DFT results

SnSi5Ge6 (Pm), B substituting for Si (site 4 of 5), 1 in 10 | r²SCAN | lattice parameter along the a axis: 6.858 Å | b: 3.897 Å | unit cell dimension c: 9.716 Å | average of the 4 shortest interatomic distances from the doping site: 2.164 Å | volume change per atom: -3.424 %
InGaS2 (P6_3mc) | LDA (remark: doubtful: it includes the strain energy of another functional's geometry) | E_f: -0.63 eV/atom
IrCo6 (C2/m), (100) slab, slab thickness = 12.4 Å | PBEsol | magnetic moment per atom: 1.46 μ_B/atom
Al2CS (R3m), N_C, sublattice concentration 1/7 | PBE (remark: doubtful: it includes the strain energy of another functional's geometry) | substitution energy E_sub: -1.57 eV
In2Al3As5 (R3m) | PBEsol | calculated largest energy gap near the Fermi level: 0.634 eV | calculated E_LUMO − E_HOMO: 0.634 eV
SrCd2P2 (P-3m1), (0001) surface, 14.6 Å film | PW91 | ionization potential (IP): 4.20 eV
NiGa2S4 (P-3m1), sheet, 1 layer | PBE+D2 (remark: not the ground state; doubtful) | electron work function: 4.39 eV
Fe2PtNi9 (Cmmm) | SCAN | D(E) averaged from about 0.4 eV below to about 0.4 eV above E_F: 0.813 states/eV per atom | spin polarisation of the electronic states near the Fermi level: -61.40 % | largest atomic spin magnetic moment: 3.126 μ_B
shandite-type Rh3Pb2Se2, neutral V_Se, 28-atom supercell, referenced to the pure elements | MACE-MPA-0 (machine-learned potential) | defect formation energy: 2.16 eV
Ti2CSi (Imm2) | PET-OMAD-S (machine-learned potential) | E_f: -0.57 eV/atom
monoclinic InSe (C2/m) | r²SCAN | calculated E_g^dir: 1.620 eV [expt.: InSe (hexagonal layered): smallest direct gap = 1.4 eV]
NiAl, (11-20) film, about 8 Å thick ({110} on the underlying cubic axes), with In for the outermost Al | PBE | calculated energy gap: 0.00 eV
HgTe (F-43m) | MACE-MPA-0 (machine-learned potential) | maximum phonon frequency at Γ (simulation cell): 113.2 cm⁻¹
NbMoS3Se (P3m1), Te_S (site 2 of 3), sublattice concentration 1/12 | PBE+D3(BJ) | substitution energy E_sub: 0.99 eV
δ-Pd2Al3 (P-3m1), Pt_Pd, sublattice concentration 1/12 | MS2 (remark: doubtful: it includes the strain energy of another functional's geometry) | substitution energy E_sub: -0.53 eV
GaAlO3 (Cm) | PBE | average bond length from Ga to its 4 closest atoms: 1.919 Å
TaNb2HfC3 (R3m), (11-20) slab, slab thickness = 7.9 Å | PET-OMAD-S (machine-learned potential) | surface energy per unit area: 3.12 J m-2
InGaAl2N4 (Cm), (010) surface, 8.1 Å film | LDA (remark: doubtful: it includes the strain energy of another functional's geometry) | surface energy per unit area: 2.05 J m-2
BN (P-6m2), S substituting for N (site 1 of 2), 1 in 18 | HSEsol | M_tot per cell: 1 μ_B
In3ScAl2N6 (P31m), Mg substituting for In, 1 in 9 | r2SCAN+rVV10 | substitution energy E_sub: -0.03 eV
AlIn2Ga2P5 (I-4m2) | LDA | average volume per atom: 21.8 A^3/atom
WS2 (P6_3/mmc) | rev-vdW-DF2 | average volume per atom: 18.1 A^3/atom [expt.: volume = 17.68 Å³/atom (diffraction)]
In2PAs (I-42d), (110) slab, slab thickness = 17.2 Å | HSE06+D3(BJ) | calculated energy gap: 1.21 eV
InAlAsSb (R3m), (11-20) surface, 7.8 Å film | PBEsol | average nearest-neighbor distance: 2.644 Å | slab thickness d between the centres of the outermost atoms: 6.152 Å | smallest interatomic separation: 2.457 Å
AlBP2 (P3m1), (11-20) slab, slab thickness = 13.9 Å | PBEsol | surface energy per unit area: 0.54 J m-2
WMoSeTe3 (P2_1/m), two-dimensional (2D) nanosheet, layer count 1 | optB88-vdW (remark: doubtful) | conduction band minimum below the vacuum level: 3.73 eV
HfTiO4 (C2/m), (100) slab, slab thickness = 10.1 Å | PBEsol | surface energy per unit area: 1.07 J m-2
Be3CdS2Te2 (R3m), neutral V_Te (site 2 of 2), supercell of 32 atoms | HSE06@PBE | calculated largest energy gap near the Fermi level: 0.695 eV | calculated E_LUMO − E_HOMO: 0.695 eV
YB6 (Pm-3m), Er_Y, dopant: Er, 12.5% | LDA | lattice parameter along the a axis: 4.042 Å | average of the 24 shortest interatomic distances from the doping site: 2.969 Å | volume change per atom: 0.056 %
GaAlInB5N8 (Pm) | PET-OMAD-S (machine-learned potential) | Debye temperature from elastic constants: 779.6 K
3R-MoSe2 (R3m), sheet, 2 layers | LDA | hole effective mass m_h* harmonically averaged over directions: 1.319 m₀
Y2C2IBr, sheet | r²SCAN (remark: doubtful) | electron work function: 4.29 eV